Sn₂S₃Se (space group Pm) / r²SCAN0 / theoretical Eg: 2.7 eV
CaPdAl₆ (space group P4/mmm) / r²SCAN / lattice parameter a: 4.236 Å / cell parameter along the c axis: 8.603 Å / ρ: 3.317 g cm⁻³ / average nearest-neighbor distance: 2.641 Å
Ca₅Mg (space group P4/mmm) / r²SCAN / average volume per atom: 39 Å^3/atom
YRuIr (space group Imma) / r²SCAN / density of states within about 0.2 eV of the Fermi energy: 0.903 states/eV per atom
RaSr₂Se₃ (space group P3̄m1), ε_biax = +1% in the (112̄0) plane / r²SCAN / low-frequency dielectric constant: 12
wolframite-type MgWO4 (space group P2/c) / DSH / theoretical minimum direct band gap: 6.210 eV; vs lab value: optical gap = 4.17 eV (at an unstated temperature, by ultraviolet–visible spectroscopy, on a sample made by solid-state reaction)
Tl₂HSI (space group P4mm) / GGA-PBEsol / average volume per atom: 28 Å^3/atom
VNb₅N₃ (space group Cm) / GGA-PBEsol / min. optical phonon freq. at Γ (imag. as negative): 151.5 cm-1 / electron-phonon coupling constant λ: 0.374 / mean free path of electrons at 300 K: 5.276 nm